Computed values

| formula | symmetry | method | result | experiment |
|---|---|---|---|---|
| Zn₂NCl | Pna2₁ | HSE06 | calculated band gap 3.61 eV | band gap = 3.21 eV |
| Rb2CuMnCl6 | R-3m | r2SCAN+U+rVV10 | net spin moment 0.40 μB per atom | - |
| zinc-blende MnS | - | r2SCANh | formation enthalpy -1.25 eV/atom | formation enthalpy = -47.6 kcal/mol (β, sphalerite, 298 K) |
| Cs₂GeP₂ | Ibam | DD-RSH-CAM with spin-orbit coupling | calculated smallest vertical gap relative to the band gap Eg, both from DD-RSH-CAM 0.48 eV | - |
| cubic BAs | F4̄3m | DD-r2SCANH with spin-orbit coupling | calculated band gap 1.81 eV | band gap = 1.83 eV (zincblende, single crystal, UV-Vis transmission) |
| VNaTeO₆ | P3 | PBEsol | density ρ 4.26 g/cm³ | - |
| Pd₂Co₃Fe₃ | R3̄m | r2SCAN | net spin moment 1.94 μB per atom | - |
| AlLuB₂O₆ | C2/c | r2SCAN | electronic contribution to the dielectric constant from r2SCAN 3.38 | - |